compound	space group	case	theory	remark	result	lab value
Pb4Se2STe	Cm	uniaxially strained by +2% along [001], zero transverse strain	DFT-PBEsol	without LO-TO splitting	top zone-centre optical mode 170 cm-1	-
Ga2AlAs3	P3m1	+2.4% biaxial strain in the (0001) plane	PET-OMat-S (machine-learned potential)	without LO-TO splitting	top zone-centre optical mode 350 cm-1	-
Sr2Li2SSeF2	P4mm	-	AM05	-	calculated lowest direct band-gap energy E_dir 3.280 eV	-
CuCdAlS3	Cm	-	DFT-HSE06	-	volume 20.7 A^3/atom	-
Cu3AgNi	Imm2	-1.5% (001) biaxial strain	DFT-HSE06	-	volume 12.7 A^3/atom	-
VWS3Se	P3m1	-	optB88-vdW	-	calculated energy band gap 0.00 eV	-
CsHSe	R3m	-	DFT-PBEsol	-	Debye temperature from elastic constants 98.72 K	-
Cu2Ni3La	P6/mmm	-2.4% (0001) biaxial strain	DFT-HSE06	-	lowest q = 0 optical phonon frequency ν_opt (minus sign if imaginary) 32.47 cm-1	-
In2Pt2Ba	I4/mmm	pressurized to 3 GPa	AM05	-	density of states within about 0.2 eV of the Fermi energy 0.571 states/eV per atom	-
hcp Sc	P63/mmc	-	DFT-PBEsol	-	crystallographic density Dx 3.158 g/cm3; mean distance to the closest neighbouring atom 3.168 Å; lattice constant a 3.277 Å; c 5.082 Å; mean interatomic distance between scandium and its 12 nearest neighbouring atoms 3.223 Å	density = 3.01 g/cm³, a = 3.31, c = 5.26 Å (hcp, 298 K)
K (potassium)	Im-3m	(001)-plane biaxial strain: +2%, cell clamped out of plane	HISS	-	calculated energy band gap 0.00 eV	unstrained K (Im-3m): band gap = 0 eV (a metal, no gap)
TiMo2	Fd-3m	-	HSEsol	-	density of states within about 0.4 eV of the Fermi energy 0.428 states/eV per atom; frequency of the highest optical mode at Γ in the computed cell 379.8 cm-1	-
Mo3VZr2N6	P312	-	DFT (LDA)	-	density of states within about 0.4 eV of the Fermi energy 0.369 states/eV per atom	-
SnWS2Se2	P-3m1	-	r2SCAN+rVV10	-	crystallographic density Dx 6.627 g/cm3; mean distance to the closest neighbouring atom 2.553 Å; lattice constant a 3.528 Å; c 12.20 Å; average nearest-neighbor distance at the 6-coordinate W site 2.568 Å	-
Ni3Si	Pm-3m	-	vdW-DF-cx	-	density of states within about 0.2 eV of the Fermi energy 0.547 states/eV per atom; mean carrier speed at the Fermi energy 1.512 10⁵ m/s	-
Ca2BaPSb	P4mm	-	DFT-PBEsol	-	G_Hill 11.44 GPa; VRH-averaged elastic modulus E 30.26 GPa; second-order elastic constant C11 61.79 GPa; second-order elastic constant C12 13.10 GPa; second-order elastic constant C13 23.02 GPa	-